When RhNi3Hf4 in Pmm2, #25 (pH: 1) is calculated with a Pourbaix diagram (r²SCAN, with tabulated energies of ions and oxides), the Pourbaix decomposition energy at pH 1 and 0.5 V is 4.22 eV/atom, the atomic fraction lost to dissolution or gas evolution at pH 1 and 0.5 V (excluding O and H) is 38 % and the volume of oxygen-bearing solid decomposition products relative to the original volume at 0.5 V and pH 1 is 1.1.